Calculated properties

We ran DFT (PBE) on Ba3ZrNb2O9 (Cmmm) and found that its volume is 14.4 Å^3/atom.
We ran PET-MAD-S 1.6 (machine-learned potential) on HgPbTe2 (P4/mmm) and found that its volume is 32.0 Å^3/atom.
When InScSe3 (P63/mmc) is calculated with DFT (LDA), the volume is 25.5 Å^3/atom.
When Mg2PtPd (Fm-3m) (+1% uniaxial strain along [111]) is calculated with DFT (PBE), the volume is 16.1 Å^3/atom.
When PbSiGe2 (R3m) is calculated with PW91, the volume is 27.9 Å^3/atom.
When Sr2ZrSnO6 (I4/m) is calculated with SevenNet-0 (machine-learned potential), the volume is 14.1 Å^3/atom.
When HfTi2V2N5 (R-3m) (-1.6% uniaxial strain along [0001]) is calculated with DFT (r2SCAN), the volume is 9.6 Å^3/atom.
When Cu2NI (P-4m2) is calculated with SevenNet-l3i5 (machine-learned potential) (remark: doubtful: it relaxed to a cell whose proportions differ from the given one's by over 8%), the volume is 18.0 Å^3/atom.
When Ge2Sb2Te5 (Cm) (ε_biax = +1% in the (001) plane) is calculated with rev-vdW-DF2, the volume is 32.7 Å^3/atom.
When Pd2Ni2GeSi3 (Pm) is calculated with DFT (PBE), the volume is 14.1 Å^3/atom.
We ran DFT (PBE) on ZrV3O8 (C2/m) (-3% uniaxial strain along [010]) and found that its volume is 10.7 Å^3/atom.
We ran MACE-MPA-0 (machine-learned potential) on IrPt7Si8 (Pm) (ε_biax = +1.5% in the (100) plane) and found that its volume is 15.4 Å^3/atom.
When AlInN2 (Cm) is calculated with PET-MAD-S 1.6 (machine-learned potential), the volume is 12.8 Å^3/atom.
When NbTiSi2 (Cmmm) is calculated with PET-OMAD-S (machine-learned potential), the volume is 15.0 Å^3/atom.
When CaCuAlSb2 (P3m1) (ε_biax = +0.75% in the (0001) plane) is calculated with SevenNet-0 (machine-learned potential), the volume is 26.5 Å^3/atom.
We ran optB88-vdW on gray selenium (Se) and found that its volume is 26.2 Å^3/atom. In experiments on it, the volume is 27.10 Å³/atom (diffraction).